First-principles data

formula  space group  case  method  remark  result  observed
AgHg2BSe4  No. 82  +0.8% biaxial strain in the (001) plane  MACE-MPA-0 (machine-learned potential)  -  energy relative to the unstrained structure 0.401 meV atom⁻¹; average in-plane stress (tensile positive) 0.316 GPa  -
rhombohedral cadmium metastannate  -  -2.4% biaxial strain in the (10-10) plane  RS-DDH  -  computed electronic band gap 3.4 eV  unstrained CdSnO3 (ilmenite, R-3): band gap = 3.07 eV
Ir2ZnAl  No. 123  -  rev-vdW-DF2  -  DOS within ~0.2 eV of EF 0.253 states/eV per atom; average Fermi velocity 8.653 10⁵ m/s; G_Hill 110.1 GPa; Young's modulus E in the Hill approximation 283.5 GPa; stiffness matrix element C11 345.9 GPa; stiffness matrix element C12 161.4 GPa  -
BaPdAlGa  No. 160  -  DFT (r2SCAN)  doubtful  intraband plasma frequency ωp (E ∥ c) 2.966 eV; c-axis resistivity–mean free path product 17.95 10⁻¹⁶ Ω m²  -
Pd5Ag3  No. 65  +1.6% uniaxial strain along [010]  AM05  -  average volume per atom 15 Å3/atom  -
Ca2AgSn  No. 123  -  BLYP  -  DOS within ~0.2 eV of EF 0.435 states/eV per atom  -
wurtzite boron nitride  -  -3% uniaxial strain along [11-20]  DFT (r2SCAN)  -  unit-cell edge length a 2.536 angstrom; c lattice constant 4.218 angstrom; density ρ 3.573 g cm⁻³; ⟨dNN⟩ 1.536 angstrom; shortest N–neighbor distance in the first coordination shell 1.536 angstrom; maximum first-shell bond length around nitrogen 1.578 angstrom  unstrained BN (w-BN, P63mc): a = 2.55, c = 4.213 Å (298 K, X-ray structural analysis); unstrained BN (wurtzite, P63mc): density = 3.48 g/cm³ (300 K)
ZnSiPSb  No. 9  -  DFT-PBEsol  -  computed smallest valence-to-conduction band gap at the same k-point 0.763 eV  -
lanthanum diselenide  No. 12  -  HISS  -  computed electronic band gap 2.3 eV  LaSe2 (P21/c): band gap = 1.06 eV (film, optical transmission)
Ga4AlAs2Bi3  No. 44  -  DFT-PBEsol  -  bulk modulus 50 GPa  -
ordered Cs0.5Rb0.5SrP  No. 99  -  DFT (r2SCAN)  -  computed electronic band gap 1.4 eV  -
ordered Mg0.5Zn0.5PbTe2  No. 160  -  DFT (r2SCAN)  -  formation energy -0.5 eV atom⁻¹  -
VAl2  No. 65  -  DFT (r2SCAN)  -  average volume per atom 14 Å3/atom  -
RbNiBiF6  No. 143  -  hybrid DFT (HSE06)  -  density ρ 4.639 g cm⁻³; ⟨dNN⟩ 2.132 angstrom; unit-cell edge length a 5.748 angstrom; c lattice constant 5.844 angstrom; average distance from the Bi site to its 6 nearest neighbors 2.266 angstrom  -
B5N4P  No. 44  -  PET-OMAD-S (machine-learned potential)  -  frequency of the lowest Γ-point optical mode (negative values denote imaginary frequencies) 303.3 cm^-1  -
Zn2HfO4  No. 12  -  mBEEF  doubtful: it includes the strain energy of another functional's geometry  formation energy -2.5 eV atom⁻¹  -
Ge2N2O  No. 36  -  DFT (r2SCAN)  doubtful: two programs disagree under PBEsol  formation energy -0.7 eV atom⁻¹  -
GePb2Si2C4Sn  P1  +1% uniaxial strain along [001]  hybrid DFT (HSE06)  without LO-TO splitting  highest phonon wavenumber at q = 0 (without LO–TO splitting) 738 cm^-1  -
VPd  No. 10  -  DFT (LDA)  doubtful: it includes the strain energy of another functional's geometry  formation energy -0.2 eV atom⁻¹  -
Sr2LaFe2RuO9  No. 164  -  hybrid DFT (HSE06)  -  average volume per atom 12 Å3/atom  -
Sr2Ca2Zn2P2BiSb  Cm  -  PET-OMAD-S (machine-learned potential)  -  G_Hill 25.25 GPa; Young's modulus E in the Hill approximation 62.92 GPa; polycrystalline Poisson's ratio ν (Hill average) 0.246; longitudinal wave speed cL in a polycrystal 3.872 km/s; vt (polycrystal) 2.248 km/s; θD from the mean sound velocity 251.1 K  -
magnesium sulphide  No. 160  -  SG4  without LO-TO splitting  highest phonon wavenumber at q = 0 (without LO–TO splitting) 371 cm^-1  MgS (Fm-3m): highest zone-centre phonon = 240 cm⁻¹ (infrared spectroscopy)
AgBiSF2  No. 63  -  DFT (LDA)  -  hole conductivity effective mass (directional harmonic mean) 1.394 m0  -
CoNiB2  No. 38  at 4 GPa  DFT-PBEsol  -  DOS within ~0.2 eV of EF 0.503 states/eV per atom; average Fermi velocity 3.346 10⁵ m/s; ħω_p (directional average) 4.943 eV; bulk resistivity × MFP, directional mean 7.835 10⁻¹⁶ Ω m²  -
Ti4Cr  No. 87  -  hybrid DFT (HSE06)  -  average volume per atom 16 Å3/atom  -
Rb2CsTcO4  I-4  -  DFT-PBEsol  -  G_Hill 9.58 GPa; Young's modulus E in the Hill approximation 25.75 GPa; stiffness matrix element C11 61.64 GPa; stiffness matrix element C12 22.71 GPa; stiffness matrix element C13 23.50 GPa  -
SbGaSSe2  No. 160  -  rVV10  -  frequency of the lowest Γ-point optical mode (negative values denote imaginary frequencies) 27.31 cm^-1  -
VPtS3Te  P3m1  -  rVV10  -  frequency of the lowest Γ-point optical mode (negative values denote imaginary frequencies) 24.37 cm^-1  -
Cs2N3I  P4/mbm  -  TPSSh  -  computed electronic band gap 5.1 eV  -
W2IrRu  No. 123  -  HSEsol  -  average volume per atom 14 Å3/atom  -
ordered Mg0.5Zn0.5O  No. 164  -  hybrid DFT (HSE06)  -  computed electronic band gap 3.7 eV  Mg0.5Zn0.5O (alloy, P63mc): band gap = 4.5 eV (film)
lanthanum lutetium oxide  No. 187  -  r²SCAN+D3(BJ)  -  average volume per atom 20 Å3/atom  -